Simulation summary

With HSEsol, we obtain for trigonal ordered Cd0.5Zn0.5S0.5Se0.5 (#156) (under uniaxial strain of +3.6% in the [0001] direction) a computed smallest valence-to-conduction band gap at the same k-point of 1.353 eV. In the lab, Cd0.5Zn0.5S0.5Se0.5 (wurtzite, P63mc) shows a band gap of 2.43 eV (film, 300 K, optical transmission).

With HSE06@PBE, we obtain for rhombohedral ordered LiCd0.5Zn0.5P (#160) (+2% isotropic strain within the (0001) plane) a computed smallest valence-to-conduction band gap at the same k-point of 1.639 eV.

With DFT-HSE06, we obtain for cubic ordered NaBr0.75Cl0.25 (#221) (pressure: 1.5 GPa) a computed smallest valence-to-conduction band gap at the same k-point of 5.714 eV.

Calculations on cubic rubidium palladium fluoride Rb2PdF6 (#225) (-1% isotropic strain within the (001) plane) with HSE06@PBE yield a computed smallest valence-to-conduction band gap at the same k-point of 4.468 eV.

With DFT (LDA), we obtain for cubic lead titanium oxide PbTiO3 (#221) (keeping the PbZrO3 lattice) a computed smallest valence-to-conduction band gap at the same k-point of 1.686 eV.

With DFT-PBEsol, we obtain for KCl (P63/mmc) a computed smallest valence-to-conduction band gap at the same k-point of 4.582 eV. In the lab, KCl (rock salt, Fm-3m) shows a band gap of 8.7 eV (mostly low-temperature values).

With DFT-PBEsol, we obtain for monoclinic ordered Ga0.6Al0.4As0.2Sb0.8 (#8) a computed smallest valence-to-conduction band gap at the same k-point of 0.415 eV.

Calculations on monoclinic Ge1 N2 O1 Si1 (#9) with HSE06@PBE yield a computed smallest valence-to-conduction band gap at the same k-point of 5.419 eV.

Calculations on tetragonal ordered Mg0.5Zn0.5O (#123) (+3% biaxial strain in (001), no Poisson relaxation) with GW (G₀W₀@PBE) yield a computed smallest valence-to-conduction band gap at the same k-point of 3.442 eV. In the lab, Mg0.5Zn0.5O (alloy, P63mc) shows a band gap of 4.5 eV (film).

With GW (G₀W₀@PBE), we obtain for h-BN (#194) (+1.2% isotropic strain within the (0001) plane) a computed smallest valence-to-conduction band gap at the same k-point of 5.063 eV. Experimentally, BN (hexagonal (layered), P63/mmc) has a smallest direct gap of 6.42 eV (film, 300 K, photocurrent excitation spectroscopy).

With DFT-r2SCAN, we obtain for a 2D sheet of Ge1 Se1 (+1% in-plane uniaxial strain perpendicular to the shortest lattice vector) a computed smallest valence-to-conduction band gap at the same k-point of 1.081 eV.

With HSE06@PBE, we obtain for GeO (Pmn21) a computed smallest valence-to-conduction band gap at the same k-point of 2.657 eV.

Calculations on monoclinic Bi1 Sb1 Se1 Te2 (#8) (under uniaxial strain of -1.6% in the [100] direction) with PBEsol+D3(BJ) yield a computed smallest valence-to-conduction band gap at the same k-point of 0.145 eV.

Calculations on ScInAl2N4 (P-42m) with LAK yield a computed smallest valence-to-conduction band gap at the same k-point of 3.437 eV.

With DFT-HSE06, we obtain for monoclinic Ge2 N2 O1 (#12) a computed smallest valence-to-conduction band gap at the same k-point of 2.182 eV.

Calculations on monoclinic Cd2 S2 Se1 Zn1 (#8) with HSE06@PBE yield a computed smallest valence-to-conduction band gap at the same k-point of 2.015 eV.

Calculations on tetragonal sodium bismuth sulfide NaBiS2 (#141) with DFT-PBEsol yield a computed smallest valence-to-conduction band gap at the same k-point of 0.910 eV. When NaBiS2 (alloy, Fm-3m) is measured, the band gap is 1.4 eV (nanostructure, optical absorption).

Calculations on trigonal ordered In0.5Al0.5As0.5Sb0.5 (#156) (keeping the InAlPSb lattice) with DFT-HSE06 yield a computed smallest valence-to-conduction band gap at the same k-point of 0.893 eV.

With DFT-HSE06, we obtain for TaNb2AsO10 (Pm) (-3% uniaxial strain along [010], other dimensions held) a computed smallest valence-to-conduction band gap at the same k-point of 2.478 eV.

Calculations on monoclinic ordered ZnSe0.5S0.25Te0.25 (#6) (+1.5% isotropic strain within the (010) plane) with HSE06@PBE yield a computed smallest valence-to-conduction band gap at the same k-point of 1.498 eV.

With DFT-r2SCAN, we obtain for hexagonal ordered Ge1.5Si1.5N4 (#174) a computed smallest valence-to-conduction band gap at the same k-point of 3.739 eV.

Calculations on trigonal hafnium zirconium oxide HfZr2O6 (#164) with DFT-PBEsol yield a computed smallest valence-to-conduction band gap at the same k-point of 3.729 eV.

With HSEsol, we obtain for a 2D sheet of zirconium selenide ZrSe2 a computed smallest valence-to-conduction band gap at the same k-point of 1.826 eV.

Calculations on hexagonal Mo1 S1 Se1 (#186) with GW (G₀W₀@PBE) yield a computed smallest valence-to-conduction band gap at the same k-point of 2.052 eV.